First-principles data

Ti6AlSn [P-6m2], 1 + 1 superlattice by PET-MAD-S 1.6 (machine-learned potential) => energy of formation -0.32 eV per atom
Ba4Cu3Ag3 [P2/m, monoclinic], 1 + 1 superlattice by PET-OMat-S (machine-learned potential) => bulk modulus 25 GPa
MnCo2Sn [P4/mmm, tetragonal] by PBEsol => net moment 1.25 μB per atom [lab value: MnCo2Sn (L21): saturation moment per atom 1.27 μB (spontaneous magnetisation at 4.2 or 5 K)]
AlB2-type TaB2 by WC => density of states within about 0.4 eV of the Fermi level 0.337 states/eV per atom
L12 TiPt3 [Pm-3m] by r2SCAN (remark: doubtful: the average over energy may be far from the value at the Fermi level itself, and can even change the other way) => density of states within about 0.4 eV of the Fermi level 0.648 states/eV per atom
CoCuAuNi2 [Pmn21], 2 + 2 superlattice by r2SCAN => density of states within about 0.4 eV of the Fermi level 0.871 states/eV per atom, spin polarisation near the Fermi level -64.73 %, largest spin moment on one atom 2.066 μB
PdNiSi [P4/nmm, tetragonal] by N12 => volume 12.5 Å³ per atom
RuRhCo [Pmm2] by TM => net moment 0.64 μB per atom
Fe3Al [Pm-3n, cubic] by LDA => energy of formation -0.16 eV per atom [lab value: Fe3Al (Fm-3m): formation enthalpy -78 kJ/mol, or -0.202 eV/atom (assessed experimental data)]
ordered Mg0.75Zn0.25S [P-43m, cubic] by vdW-DF2 => onset of strong absorption (10 per μm) 3.624 eV, reflectance at 589 nm 16.18 %, refractive index at 589 nm 2.346, extinction coefficient at 589 nm 0.000, refractive index at 193 nm 2.076, extinction coefficient at 193 nm 1.855
Mo2IrCo [I4/mmm, tetragonal] by r2SCAN+rVV10 => energy of formation -0.07 eV per atom
Ni2Pd3Au [Cmmm, orthorhombic] by GAM => net moment 0.38 μB per atom
MoNi3 [P6_3/mmc, hexagonal] by LDA (remark: doubtful: it includes the strain energy of another functional's geometry) => energy of formation -0.07 eV per atom
TiAlRu [Pmma], 2 + 2 superlattice by PBEsol => computed band gap 0.00 eV
ordered ScAs0.5Sb0.5 [R-3m, rhombohedral] by vdW-DF3-opt2 => density of states within about 0.4 eV of the Fermi level 0.216 states/eV per atom
Ba2Sr2SeSTe2 [Pm], 2 + 2 superlattice by MS1 (remark: doubtful: it includes the strain energy of another functional's geometry) => energy of formation -2.04 eV per atom